Computed values

r²SCAN predicts that Ge1 Ir1 Pd5 Si2 in Amm2 ((010) plane strained biaxially by +1.5%) has a lattice constant a of 3.772 Å, a b of 10.69 Å, a cell parameter along the c axis of 6.633 Å, a density ρ of 10.60 g/cc, an average nearest-neighbor distance of 2.425 Å and a shortest Si nearest-neighbour distance of 2.311 Å. r²SCAN predicts that Ge1 Hf1 O6 Sc2 in R3̄ (pressure: 3 GPa) has a lattice constant a of 5.492 Å, a cell parameter along the c axis of 14.91 Å, a density ρ of 5.590 g/cc, an average nearest-neighbor distance of 2.056 Å and an average Ge-site bond length (6 nearest neighbors) of 2.318 Å. PBEsol predicts that Ga3Al3N5P in Cm (-1.5% biaxial strain in the (001) plane) has a lattice constant a of 11.95 Å, a b of 3.206 Å, a cell parameter along the c axis of 7.803 Å, a density ρ of 4.498 g/cc, an average nearest-neighbor distance of 1.936 Å and a shortest Al nearest-neighbour distance of 1.852 Å. PBE+D3(BJ) predicts that F4 Pb1 in I4/mmm has a lattice constant a of 4.334 Å, a density ρ of 6.101 g/cc, an average nearest-neighbor distance of 2.056 Å and a longest center-to-vertex distance in the F coordination polyhedron of 2.167 Å. When it is measured, a = 4.254 Å (powder, Guinier-de Wolff X-ray diffraction) and the density is 6.7 g/cm³ (tetragonal, 298 K).